Calculations on the rhombohedral In₂Al₃Sb₅ (11-20) surface (space group R3m, No. 160) (4.5 Å film) with DFT-PBE yield an ionization potential of 5.01 eV.
With DFT (LDA), we obtain for a freestanding sheet of 2H-WS₂ (1 layer) a formation enthalpy of -1.01 eV atom⁻¹.
With DFT (r2SCAN), we obtain for a neutral H interstitial in Na2H (space group P-3m1) (27-atom cell) a maximum change in position of a host atom of 0.083 Å.
Calculations on a freestanding sheet of orthorhombic WMoO₆ (space group Pmn2₁, No. 31) (3 layers) with r²SCAN0 (remark: doubtful) yield an ionization potential of 9.85 eV.
Calculations on the orthorhombic Fe₂CoNi (110) surface (space group Pmmm, No. 47) (6.2 Å film) with DFT-PBE yield a work function Φ of 4.82 eV.
With DFT-PBEsol, we obtain for orthorhombic Ta₂B (space group Pbcn, No. 60) a unit cell dimension a of 5.101 Å, a unit-cell parameter b of 6.082 Å, a length of lattice vector c of 5.625 Å, a theoretical density of 14.19 g/cc, an average nearest-neighbor distance of 2.214 Å and a closest atom–atom distance of 2.214 Å. In the lab, Ta2B (I4/mcm) shows a density of 15.24 g/cm³ (X-ray density).
With hybrid DFT (HSE06), we obtain for a freestanding sheet of rhombohedral Zn₂NCl (space group R3m, No. 160) (2 layers) a computed energy gap of 0.84 eV. Experiment gives bulk Zn2NCl (Pna21) a band gap of 3.21 eV.
With DFT-PBEsol, we obtain for a neutral Si vacancy in ZnSiO3 (space group C2/m) (30-atom cell) a total spin moment per cell of 3.999 μB and a highest spin magnetic moment among all atomic sites of 0.821 μB.
Calculations on monoclinic AgAlCl₄ (space group C2/m, No. 12) with PBE+D3(BJ) yield an average interlayer distance d of 5.629 Å.
Calculations on the point defect Cd_Li in hexagonal LiHg₃ (space group P6₃/mmc, No. 194) (under +1.2% of biaxial strain in the (0001) plane, 1 in 6) with DFT-PBEsol yield a DOS within ~0.4 eV of E_F of 0.282 states/eV per atom.
With DFT (r2SCAN), we obtain for the point defect Al_Ni in ilmenite NiTiO₃ (space group R-3, No. 148) (1 in 8) a unit cell dimension a of 5.011 Å, a length of lattice vector c of 13.70 Å, a mean dopant-site bond length (CN = 6) of 1.941 Å and a ΔV_atom/V_atom of -0.753 %.
With DFT (r2SCAN), we obtain for trigonal SrGaSiH (space group P3m1, No. 156) a unit cell dimension a of 4.165 Å, a length of lattice vector c of 4.991 Å and a theoretical density of 4.128 g/cc. As measured, it has a = 4.188, c = 5.003 Å (diffraction).
Calculations on tetragonal PdNiGe (space group P4/nmm, No. 129) with PW91 yield a DOS within ~0.4 eV of E_F of 0.207 states/eV per atom.
Calculations on orthorhombic W₂SeTe₃ (space group Pmm2, No. 25) with HSE06@PBE (remark: doubtful: the step to a band edge, which was taken from another method's bands, may not hold here) yield a computed energy gap of 1.16 eV.
With DFT (LDA), we obtain for the (11-20) surface of In2AlNP2 (space group P3m1) (3.8 Å film) (remark: doubtful: it includes the strain energy of another functional's geometry) a surface formation energy of 0.71 J/m^2.
Calculations on the hexagonal K₂HgAs (10-10) surface (space group P6₃/mmc, No. 194) (4.5 Å film) with DFT-PBEsol yield an average nearest-neighbor distance of 2.895 Å, a distance between the top and bottom atomic planes of the slab of 3.650 Å and a closest atom–atom distance of 2.590 Å.